With self-consistent phonons (a learned potential corrected by r2SCAN, on DFT's structure as the potential relaxed it when warm), we obtain for AgCd2GaS4 (space group Pmn21) a vibrational free energy at room temperature from SCPH with an r2SCAN-corrected potential of -25.9 meV/atom, a SCPH volume V at room temperature with an interatomic potential corrected to the r2SCAN level of 23.64 Å^3/atom and an anharmonicity measure σ at room temperature from SCPH with an r2SCAN-corrected potential of 0.271. In the lab, it shows a volume of 23.30 Å³/atom (293 K, diffraction).
With DFT-r2SCAN, we obtain for the (010) facet of bismuth indium oxide (Bi3InO6) (space group Cmc21, no. 36) a surface formation energy of 0.47 J/m2.
With r2SCAN+D4, we obtain for yttrium arsenide (Y4As3) (space group R-3m, no. 166) a bulk modulus B of 66 GPa.
With DFT-r2SCAN, we obtain for SmN (space group Fm-3m) (remark: 4f moments left out) a magnetization M of 0.00 μ_B/atom. When it is measured, the net moment is 0.0175 μB/atom (roughly, with spin and orbital parts nearly cancelling).
Calculations on bismuth tantalum oxide (BiTaO4) (space group Pnna, no. 52) with r2SCAN+rVV10 yield an atomic volume of 13.7 Å^3/atom. Experimentally, it has a volume of 13.72 Å³/atom (diffraction).
Calculations on the (210) facet of iron silicide (Fe8Si) (space group I4/mmm, no. 139) with DFT-r2SCAN yield a surface formation energy of 2.39 J/m2.
Calculations on potassium magnesium telluride (K6MgTe4) (space group P63mc, no. 186) with DD-r2SCANH with spin-orbit coupling yield a DD-r²SCANH direct–fundamental gap difference Eg,dir − Eg of 0.00 eV.
Calculations on Pb3Mn5V2O16 (space group P-3m1) with r2SCAN+U yield a bulk modulus B of 125 GPa.